{"compound": "C15 ZrCo2", "method": "HSE06", "cell volume per atom [A^3/atom]": 15.3, "lab value": "volume = 13.89 Å³/atom (diffraction)"}
{"compound": "filled skutterudite PrRu4P12", "method": "vdW-DF2", "cell volume per atom [A^3/atom]": 17.1}
{"compound": "C40 TaSi2", "space_group": "P6422", "method": "MS2", "cell volume per atom [A^3/atom]": 14.3, "lab value": "volume = 14.47 Å³/atom (diffraction)"}
{"compound": "A15 V3Ir", "method": "optB86b-vdW", "cell volume per atom [A^3/atom]": 13.4, "lab value": "volume = 13.70 Å³/atom (diffraction)"}
{"compound": "Au (gold)", "method": "r²SCAN", "cell volume per atom [A^3/atom]": 17.5, "lab value": "volume = 16.88 Å³/atom (293 K, diffraction)"}
{"compound": "MgBr2 (magnesium dibromide)", "space_group": "P-3m1", "method": "vdW-DF2", "cell volume per atom [A^3/atom]": 28.8}
{"compound": "rocksalt terbium(III) nitride", "method": "B3LYP", "cell volume per atom [A^3/atom]": 15.3, "lab value": "volume = 15.01 Å³/atom (diffraction)"}
{"compound": "CoPS3 (cobalt thiophosphate)", "space_group": "C2/m", "method": "rVV10", "cell volume per atom [A^3/atom]": 18.1}
{"compound": "CaIrO3", "space_group": "Cmcm", "method": "PBE0", "cell volume per atom [A^3/atom]": 11.3, "lab value": "volume = 11.31 Å³/atom (205 K, diffraction)"}
{"compound": "Ca2Ge (dicalcium germanide)", "space_group": "Pnma", "method": "r²SCAN", "cell volume per atom [A^3/atom]": 27.8, "lab value": "Ca2Ge (P63mc): volume = 31.39 Å³/atom (diffraction)"}
{"compound": "AlBr3 (aluminium tribromide)", "space_group": "P21/c", "method": "PET-OMATPES (a learned potential that was trained on r2SCAN), at its own relaxed structure and not DFT's", "cell volume per atom [A^3/atom]": 34.5, "lab value": "volume = 33.86 Å³/atom (diffraction)"}
{"compound": "monoclinic silver orthovanadate", "method": "LDA", "cell volume per atom [A^3/atom]": 13.3, "lab value": "volume = 14.58 Å³/atom (100 K, diffraction)"}
{"compound": "CuCd(SeO3)2", "space_group": "P21/c", "method": "vdW-DF-cx", "cell volume per atom [A^3/atom]": 14.1, "lab value": "volume = 14.13 Å³/atom (293 K, diffraction)"}
{"compound": "alpha-ditantalum carbide", "space_group": "P-3m1", "method": "revPBE", "cell volume per atom [A^3/atom]": 14.1, "lab value": "volume = 13.77 Å³/atom (293 K, diffraction)"}
{"compound": "NaLuS2", "space_group": "R-3m", "method": "optB86b-vdW", "cell volume per atom [A^3/atom]": 21.4, "lab value": "volume = 21.69 Å³/atom (300 K, diffraction)"}
{"compound": "ZnTa2O6 (zinc tantalate)", "space_group": "P42/mnm", "method": "r2SCAN+D4", "cell volume per atom [A^3/atom]": 11.4, "lab value": "ZnTa2O6 (Pbcn): volume = 11.32 Å³/atom (diffraction)"}
{"compound": "MnSn2", "space_group": "I4/mcm", "method": "rVV10", "cell volume per atom [A^3/atom]": 20.4, "lab value": "volume = 19.94 Å³/atom (157 K, diffraction)"}
{"compound": "YGa2", "space_group": "P6/mmm", "method": "r2SCAN+rVV10", "cell volume per atom [A^3/atom]": 20.6, "lab value": "volume = 21.10 Å³/atom (diffraction)"}
{"compound": "Rb2CO3 (dirubidium carbonate)", "space_group": "P21/c", "method": "AM05", "cell volume per atom [A^3/atom]": 18.9, "lab value": "volume = 17.97 Å³/atom (diffraction)"}
{"compound": "AgSbO3 (silver metaantimonate)", "space_group": "Fd-3m", "method": "MS2", "cell volume per atom [A^3/atom]": 13.7, "lab value": "volume = 13.44 Å³/atom (298 K, diffraction)"}
{"compound": "CsCl-type LuPd", "space_group": "Pm-3m", "method": "vdW-DF2", "cell volume per atom [A^3/atom]": 21.9, "lab value": "volume = 19.91 Å³/atom (diffraction)"}
{"compound": "Hf3Si2", "space_group": "P4/mbm", "method": "HSE06", "cell volume per atom [A^3/atom]": 17.9}
{"compound": "BeBr2", "space_group": "Ibam", "method": "HSE06", "cell volume per atom [A^3/atom]": 34.4, "lab value": "volume = 26.77 Å³/atom (diffraction)"}
{"compound": "orthorhombic lanthanum iron oxide", "method": "PBEsol", "cell volume per atom [A^3/atom]": 11.1, "lab value": "volume = 12.10 Å³/atom (50 K, diffraction)"}